Calculated properties

## V3N2 (R-3c), neutral N vacancy, 40-atom cell
hybrid DFT (HSE06) results
DOS near EF (about ±0.4 eV): 0.424 states/eV per atom

## chalcopyrite ZnSnAs2 (I-42d), Mg substituting for Sn, 1 in 8
rMS-RPBEl results
remark: doubtful: it includes the strain energy of another functional's geometry
substitution energy E_sub: 0.41 eV

## Sc12CuIn3 (P4/mmm)
DFT (r2SCAN) results
DOS near EF (about ±0.4 eV): 0.933 states/eV per atom
highest spin moment of any atom: 0.562 Bohr magnetons

## Ba2Nb5O9 (P4/mmm), calcium substitutional on barium, 1-in-4 replacement
r2SCAN+SOC results
remark: doubtful: it includes the strain energy of another functional's geometry
substitution energy E_sub: 0.93 eV

## ZrGe2O6 (P-31m), (11-20) slab, film thickness 9.8 Å
r2SCAN+rVV10 results
E_vac − E_CBM: 3.67 eV

## Co2PdNi2 (I4/mmm), (110) slab, film thickness 7.2 Å
EAM (force field) results
surface energy σ: 1.83 J m-2

## Na4BeAlSi4O12Cl (I-4), neutral Si interstitial, 46-atom cell
DFT (r2SCAN) results
total spin moment ms of the cell: 2 Bohr magnetons
highest spin moment of any atom: 0.553 Bohr magnetons

## BaAg2Ge2 (I4/mmm), (100) slab, film thickness 9.1 Å
DFT (LDA) results
remark: doubtful: it includes the strain energy of another functional's geometry
surface energy σ: 0.95 J m-2

## In2AlP3 (Cmc21), (110) surface, 4.0 Å film
MACE-MPA-0 (machine-learned potential) results
surface energy σ: 0.50 J m-2

## Ta3Mo5 (Im-3m), neutral tantalum antisite on the molybdenum site (next to 8 Mo), 32 atoms per supercell
DFT (r2SCAN) results
DOS near EF (about ±0.4 eV): 0.579 states/eV per atom

## Sc3Pt4In (R-3m), neutral scandium antisite on the indium site, 32-atom host supercell, chemical potentials taken from the elemental phases
hybrid DFT (HSE06) results
remark: doubtful: it includes the strain energy of another functional's geometry
energy of formation: -1.06 eV

## Sc2GeSe (R-3m)
DFT-PBEsol results
lattice parameter a: 3.816 Å
lattice constant c: 19.08 Å
mass per unit volume: 4.999 g cm⁻³
mean NN distance: 2.700 Å
shortest nearest-neighbor distance: 2.683 Å

## ordered PbSe0.6Te0.4 (Immm), (010) slab, film thickness 12.5 Å
r2SCAN+rVV10+SOC results
remark: doubtful: it includes the strain energy of another functional's geometry
surface energy σ: 0.28 J m-2

## Hf5NbRu4 (P4/mmm), (101) slab, film thickness 12.6 Å
r2SCAN+rVV10 results
surface energy σ: 3.13 J m-2

## RbAmCO5 (P63/mmc), Zr substituting for Am, 16.7% Zr
PBEsol+U results
total spin moment ms of the cell: 19 Bohr magnetons
highest spin moment of any atom: 3.365 Bohr magnetons

## NbWS3Se (P3m1)
hybrid DFT (HSE06) results
DOS near EF (about ±0.4 eV): 0.325 states/eV per atom

## zincblende lithium bromide, iodine substitutional on bromine, 1-in-27 replacement
DFT (LDA) results
remark: doubtful: it includes the strain energy of another functional's geometry
substitution energy E_sub: 0.64 eV

## YSc2In3N6 (Pmm2), carbon substitutional on nitrogen (site 3 of 6), 1-in-12 replacement
hybrid DFT (HSE06) results
remark: doubtful: the run may have ended in a false, metastable or unconverged electronic or spin state
calculated widest band gap in the vicinity of the Fermi level: 1.459 eV
total spin moment ms of the cell: 0.500 Bohr magnetons
highest spin moment of any atom: 0.247 Bohr magnetons

## Ba2MgAgAl4 (C2/m)
hybrid DFT (HSE06) results
DOS near EF (about ±0.4 eV): 0.528 states/eV per atom
G_VRH: 22.98 GPa
Hill Young's modulus EH: 57.43 GPa
Γ-point frequency of the computational cell's topmost phonon branch: 308.7 cm-1
enthalpy of mixing ΔH_mix from the R-3m end members BaAgAl2 and BaMgAl2: -2.068 meV/atom
Poisson's ratio (Voigt–Reuss–Hill average): 0.250

## Zr5Pb3 (P63/mcm)
HISS results
DOS near EF (about ±0.4 eV): 0.436 states/eV per atom

## AuSn2Sb (R-3m), (11-20) slab, film thickness 6.3 Å
hybrid DFT (HSE06) results
DOS near EF (about ±0.2 eV): 0.393 states/eV per atom

## VMoO5 (vanadyl molybdate) (P4/n), lutetium substitutional on molybdenum, 1-in-4 replacement
DFT (r2SCAN) results
spin polarization near the Fermi level: 39.72 %
total spin moment ms of the cell: 0.891 Bohr magnetons
highest spin moment of any atom: 0.183 Bohr magnetons

## Ti6Ni7Al16 (Fm-3m), Co substituting for Ni (site 1 of 2), 1 in 7
DFT (LDA) results
DOS near EF (about ±0.4 eV): 0.434 states/eV per atom

## β-cristobalite silica (I-42d), vanadium substitutional on silicon, 1-in-16 replacement
DFT (r2SCAN) results
total spin moment ms of the cell: 1 Bohr magnetons
highest spin moment of any atom: 0.804 Bohr magnetons

## K2TiF5 (Immm)
SevenNet-0 (machine-learned potential) results
G_VRH: 15.35 GPa
Hill Young's modulus EH: 40.46 GPa
Poisson's ratio (Voigt–Reuss–Hill average): 0.318
polycrystalline longitudinal sound velocity: 4.716 km/s
polycrystalline transverse sound velocity: 2.437 km/s
Debye temperature from elastic wave velocities: 311.4 K

## Cd2HgO3 (R-3m), (11-20) slab, film thickness 3.4 Å
hybrid DFT (HSE06) results
E_vac − E_CBM: 3.71 eV

## LaPt5Sb (P-1), neutral antimony antisite on the platinum site (site 1 of 5), 42-atom host supercell, chemical potentials taken from the elemental phases
BEEF-vdW results
remark: doubtful: it includes the strain energy of another functional's geometry
energy of formation: 0.43 eV

## Ba3CaPd2O6 (C2)
revTPSS results
conduction-band effective mass: 0.72 m_e

## double perovskite La2ZnRhO6
DFT (r2SCAN) results
lattice parameter a: 5.585 Å
lattice parameter b: 5.671 Å
lattice constant c: 9.613 Å
mass per unit volume: 7.227 g cm⁻³
mean NN distance: 2.091 Å
β (conventional cell): 125.1 degrees
experiment: a = 5.584 Å (powder, X-ray diffraction, on the paper's own axes)

## SrCaHgP2 (Cmc2_1), neutral mercury antisite on the calcium site, 30-atom host supercell, chemical potentials taken from the elemental phases
DFT-PBEsol results
energy of formation: 3.16 eV

## AgInZrTe3 (P21/m), (010) surface, 4.1 Å film
DFT-PBEsol results
surface energy σ: 0.33 J m-2

## ordered Sn0.5Ge0.4375Si0.0625 (P3m1), neutral silicon antisite on the germanium site (site 6 of 7), 48 atoms per supercell
DFT (r2SCAN) results
remark: doubtful
DOS near EF (about ±0.4 eV): 0.130 states/eV per atom